Computed values

Q: What does r2SCAN give for AuIn2 [Pnma] (-2% biaxial strain in the (001) plane)?
A: The volume is 22.3 Å³ per atom.
In the lab, unstrained AuIn2 (Fm-3m) shows a volume of 22.91 Å³/atom (diffraction).

Q: What does PBEsol give for Ni5CuAl4 [P4/mmm, tetragonal]?
A: The volume is 11.5 Å³ per atom.

Q: What does r2SCAN give for SrCaIrGaO6 [Cm] (+2% uniaxial strain along [001])?
A: The volume is 11.8 Å³ per atom.

Q: What does PBEsol give for TaSi3C2Ge2 [P-4m2, tetragonal]?
A: The volume is 14.4 Å³ per atom.

Task: estimate the r2SCAN result for Bi2Mo2O7 [Fd-3m, cubic].
Answer: volume 13.1 Å³ per atom

Q: What does PET-OMat-S (machine-learned potential) give for Y2Hf3TiRh6 [I4mm, tetragonal]?
A: The volume is 18.1 Å³ per atom.

Q: What does PET-OMat-S (machine-learned potential) give for CuAl3As2S2 [P-4m2, tetragonal]?
A: The volume is 21.0 Å³ per atom.

Task: estimate the r²SCAN+D3(BJ) result for W3TaS2Se4Te2 [P3m1, trigonal] (P3m1 order with 0% unlike pairs).
Answer: volume 21.3 Å³ per atom

Task: estimate the SevenNet-l3i5 (machine-learned potential) result for V2MoGe2 [P4/mbm, tetragonal] (-1% biaxial strain in the (110) plane) (remark: doubtful: it relaxed to a cell whose proportions differ from the given one's by over 8%).
Answer: volume 14.6 Å³ per atom

Q: What does PBEsol give for Au8Zn2Al [C2/m, monoclinic]?
A: The volume is 16.2 Å³ per atom.

Task: estimate the mBEEF result for Ti2Mo2Ru [I4/mmm, tetragonal] (-1.2% uniaxial strain along [100]).
Answer: volume 14.9 Å³ per atom

Task: estimate the PBEsol result for TiNiCo2 [P4/mmm, tetragonal] (at 7.5 GPa).
Answer: volume 10.8 Å³ per atom

Q: What does GAM give for Ag6SnSO8 [I41/amd] (+1% biaxial strain in the (110) plane)?
A: The volume is 17.1 Å³ per atom.

Task: estimate the HSE06 result for NaLiTa2O6 [R3, rhombohedral] (R3 order with 46% unlike pairs).
Answer: volume 12.1 Å³ per atom

Task: estimate the r2SCAN result for Rh7Si [Fm-3m, cubic].
Answer: volume 13.5 Å³ per atom

Task: estimate the EAM (force field) result for TiAuAl [P63/mmc, hexagonal] (-0.75% biaxial strain in the (10-10) plane).
Answer: volume 17.7 Å³ per atom

Task: estimate the PET-OMAD-S (machine-learned potential) result for Ba2HfO4 [I4/mmm, tetragonal].
Answer: volume 16.4 Å³ per atom

Task: estimate the PBEsol result for Ba3In2As2P2 [Cm] (-1.5% biaxial strain in the (001) plane).
Answer: volume 28.8 Å³ per atom

Q: What does HSE06+D3 give for C6HI2N3O6 [C2, monoclinic] (at 1.5 GPa)?
A: The volume is 14.2 Å³ per atom.

Task: estimate the PBEsol result for VCrIr6 [P4/mmm, tetragonal].
Answer: volume 13.6 Å³ per atom

Task: estimate the r2SCAN result for Y6Ga3O2 [I4/mmm, tetragonal].
Answer: volume 22.4 Å³ per atom

Task: estimate the r2SCAN result for Cd2Zn2Se3Te [P3m1, trigonal].
Answer: volume 27.1 Å³ per atom

Task: estimate the PBEsol result for La4Ta2O11 [P-1, triclinic].
Answer: volume 14.2 Å³ per atom

Task: estimate the PBEsol result for ScIn3N4 [Pm-3m, cubic].
Answer: volume 12.2 Å³ per atom

Q: What does HSE06 give for t-ZrO2?
A: The volume is 11.2 Å³ per atom.
Experiment gives it a volume of 11.16 Å³/atom (diffraction).

Q: What does PBEsol give for Sr2CuZn2Sb3 [P63/mmc, hexagonal] (at 0.5 GPa)?
A: The volume is 25.7 Å³ per atom.

Task: estimate the r2SCAN result for Ga2AlAs2Sb [P3m1].
Answer: volume 24.9 Å³ per atom

Q: What does LDA give for Fe3Cu [Pmm2] (remark: doubtful)?
A: The volume is 10.1 Å³ per atom.

Q: What does r2SCAN give for MgCdZn2Se2S2 [Cm, monoclinic]?
A: The volume is 23.4 Å³ per atom.

Task: estimate the PET-OMat-S (machine-learned potential) result for MgCdZn2O4 [Cmmm, orthorhombic].
Answer: volume 10.9 Å³ per atom

Q: What does HSE06 give for orthorhombic CaZrO3 (at 8 GPa)?
A: The volume is 12.3 Å³ per atom.
In experiments on CaZrO3 (Pnma) at ambient pressure, the volume is 12.87 Å³/atom (diffraction).

Q: What does HSE06 give for Ta3WTi2C6 [P-3m1, trigonal] (+0.5% uniaxial strain along [11-20])?
A: The volume is 10.6 Å³ per atom.